DFT results

Q: What does DFT (r2SCAN) give for the point defect Cd<sub>Al</sub> in rhodium aluminum boride (Rh<sub>6</sub>Al<sub>2</sub>B) (space group Fm-3m) (1 in 8)?
A: The unit-cell parameter a is 7.831 Å, the average bond length at the dopant site (12 nearest neighbors) is 2.840 Å and the atomic volume change ΔΩ/Ω<sub>0</sub> is 0.987 %.

Task: estimate the BEEF-vdW result for a neutral Se vacancy (site 1 of 2) in Sc5AsSe4 (space group Immm) (30-atom cell).
Answer: average DOS within approximately ±0.4 eV of the Fermi level 0.608 states/eV per atom

In the lab, undoped Al2Se3 (defect wurtzite, P63mc) shows a band gap of 3.1 eV (300 K).
Task: estimate the hybrid DFT (HSE06) result for In substituting for Al in Al2Se3 (space group I41md) (1 in 16).
Answer: theoretical largest eigenvalue gap in the neighborhood of the Fermi level 3.273 eV and theoretical E<sub>gap</sub> (HOMO-LUMO) 3.273 eV

Q: What does MGGAC give for Pd2Te3 (space group R-3c)?
A: The average DOS within approximately ±0.2 eV of the Fermi level is 0.512 states/eV per atom.

In the lab, BaNb2O6 (P21/c) shows a volume of 13.86 Å³/atom (diffraction).
Q: What does MACE-MPA-0+D3(BJ) (machine-learned potential) give for barium niobium oxide (BaNb<sub>2</sub>O<sub>6</sub>) (space group Pbam)?
A: The V/N is 14 A^3/atom.

Q: What does MACE-MPA-0 (machine-learned potential) give for the point defect Al<sub>Ag</sub>[0] (14-fold site) in Ag-Zn-Al compound Ag<sub>3</sub>Zn<sub>3</sub>Al<sub>2</sub> (space group C2/m) (32-atom cell, from the pure elements)?
A: The formation enthalpy is 0.3 eV.

Task: estimate the hybrid DFT (HSE06) result for the (100) surface of BaCu2Si (space group Pmmn) (12.5 Å film).
Answer: theoretical band-gap energy 0.0 eV

Task: estimate the MACE-MPA-0 (machine-learned potential) result for lanthanum silver oxide (La<sub>3</sub>AgO<sub>6</sub>) (space group P2/m) (remark: without LO-TO splitting).
Answer: highest optical phonon frequency at Γ 568 cm-1

Q: What does PET-OMAD-S (machine-learned potential) give for a neutral In antisite on the As site in In$_2$AsBi (space group No. 115) (32 atoms per supercell, pure elements as reference)?
A: The formation enthalpy is 1.3 eV.

Task: estimate the HSEsol result for NOZr<sub>6</sub> (space group R-3).
Answer: average DOS within approximately ±0.4 eV of the Fermi level 0.460 states/eV per atom

Q: What does MACE-MPA-0 (machine-learned potential) give for titanium manganese gallium carbide (TiMnGaC) (space group P6<sub>3</sub>mc)?
A: The frequency of the lowest Γ-point optical mode (negative values denote imaginary frequencies) is 75.27 cm-1.

Task: estimate the AM05 result for the (100) surface of Fe6PtNi2 (space group C2/m) (10.5 Å film).
Answer: net magnetization 2.0 μB/atom

Task: estimate the MS-B86bl result for WFePt2 (space group I4/mmm) (remark: doubtful: it includes the strain energy of another functional's geometry).
Answer: heat of formation -0.3 eV per atom

Task: estimate the hybrid DFT (HSE06) result for Fe<sub>2</sub>NS<sub>3</sub> (space group Pm).
Answer: heat of formation -0.1 eV per atom

Task: estimate the hybrid DFT (HSE06) result for a (100)-oriented surface of lead titanium oxide (PbTi<sub>2</sub>O<sub>5</sub>) (space group Pmmn) (9.3 Å film).
Answer: conduction band minimum below the vacuum level 2.1 eV

Task: estimate the WC result for Sb substituting for Nb (site 4 of 4) in ZrTaNb4N6 (space group P3m1) (1 in 16) (remark: doubtful: it includes the strain energy of another functional's geometry).
Answer: energy of substitution 6.5 eV